{"compound": "Ta₆WB₇", "space_group": "C2/m", "method": "DFT (PBEsol)", "ΔEf [eV per atom]": -0.62}
{"compound": "rhombohedral antimony", "space_group": "R-3m", "system": "ε_[11-20] = -0.5%, uniaxial", "method": "DFT (PBEsol)", "volume [Å3/atom]": 29.5, "observed": "unstrained Sb (R-3m): volume = 30.21 Å³/atom (299 K, diffraction)"}
{"compound": "Sr₂ZrRuO₆", "space_group": "I4/m", "system": "ε_[001] = +1.6%, uniaxial", "method": "optB88-vdW", "net magnetic moment μ [μB per atom]": 0.20}
{"compound": "CdHfSi2O7", "space_group": "C2", "method": "DFT-LDA", "calculated lowest direct bandgap [eV]": 3.724}
{"compound": "Cs₂NaCoF₆", "space_group": "Fm-3m", "method": "HSE06 hybrid DFT", "maximum local spin moment [μB]": 3.279}
{"compound": "sodium thioantimonate (Na₃SbS₄)", "space_group": "I-43m", "system": "+2% strain along the [111] axis, no transverse cell relaxation", "method": "MACE-MPA-0+D3(BJ) (machine-learned potential)", "energy relative to the unstrained structure [meV atom⁻¹]": 0.900, "tension-positive uniaxial stress [GPa]": 0.594}
{"compound": "rock-salt NaCl", "space_group": "Fm-3m", "method": "GW (G₀W₀@PBE)", "calculated lowest direct bandgap [eV]": 8.165, "observed": "optical gap = 7.9 eV (lowest absorption peak)"}
{"compound": "Sc₄InN₅", "space_group": "C2/m", "system": "ε_biax = -1% in the (001) plane", "method": "r2SCAN meta-GGA", "longest In bond length in the first coordination shell [Å]": 2.338, "perpendicular strain ε⊥ along the (001) normal [%]": 0.609}
{"compound": "LaY₄N₅", "space_group": "R-3m", "method": "PET-MAD-S 1.6 (machine-learned potential)", "modulus of rigidity (Hill average) [GPa]": 108.4, "aggregate Young's modulus Y (VRH) [GPa]": 260.2, "elastic stiffness constant C11 [GPa]": 288.5, "elastic stiffness constant C12 [GPa]": 73.60, "elastic stiffness constant C13 [GPa]": 72.46, "elastic stiffness constant C33 [GPa]": 289.3}
{"compound": "Sn₂Ge₅Si₅", "space_group": "P3m1", "system": "ε_[11-20] = +3%, uniaxial", "method": "TASK", "calculated band gap [eV]": 0.00}
{"compound": "Ni₂Al₅", "space_group": "I4/mmm", "system": "+2.4% strain along the [110] axis, no transverse cell relaxation", "method": "DFT (PBE)", "near-Fermi-level density of states (DOS, window half-width ≈ 0.2 eV) [states/eV per atom]": 0.336, "tension-positive uniaxial stress [GPa]": 4.162}
{"compound": "HfZrN₂", "space_group": "P-6m2", "system": "ordering with P-6m2 symmetry, 17% of pairs unlike", "method": "DFT-LDA", "remark": "doubtful: the k-mesh, or the interpolation on it, may be too coarse", "near-Fermi-level density of states (DOS, window half-width ≈ 0.4 eV) [states/eV per atom]": 0.265}